With HSE06, we obtain for CdAl2S4 [I4/m] a highest Γ-point phonon frequency of the simulation cell of 497.2 cm^-1.
With SevenNet-l3i5 (machine-learned potential), we obtain for MgTi2Ir3 [P4/mmm] an E_form of -0.85 eV/atom.
With LDA, we obtain for HfZrPt2Ga4 [Amm2] a density of electronic states g(E) within roughly 0.2 eV on either side of the Fermi level of 0.396 states/eV per atom.
Calculations on AlTe [R3m] (at 4 GPa) with rev-vdW-DF2 yield a lowest q = 0 optical phonon frequency ν_opt (minus sign if imaginary) of 50.97 cm^-1, a lattice thermal conductivity at 300 K, averaged over x, y and z of 9.568 W/m-K, a lattice thermal conductivity perpendicular to the c axis at 300 K of 11.69 W/m-K and an average κL at 300 K (isotopically pure) of 10.19 W/m-K.
With r2SCAN+rVV10, we obtain for La4O4TeS [Cmmm] a harmonic mean of the directional hole effective masses of 0.693 m_0.
Calculations on PdGa [Pm-3m] with HSE06 yield an atomic volume of 14.7 Å^3/atom. Measurements on PdGa (P213) find a volume of 14.68 Å³/atom (295 K, diffraction).
With HSE06, we obtain for Ti4C3N [Pm-3m] a lowest q = 0 optical phonon frequency ν_opt (minus sign if imaginary) of 305.1 cm^-1.
With r2SCAN, we obtain for BeZn3Se4 [Pm] (+1.6% biaxial strain in the (010) plane) a strain energy of 4.504 meV per atom and an average in-plane normal stress (+ tensile, − compressive) of 2.095 GPa.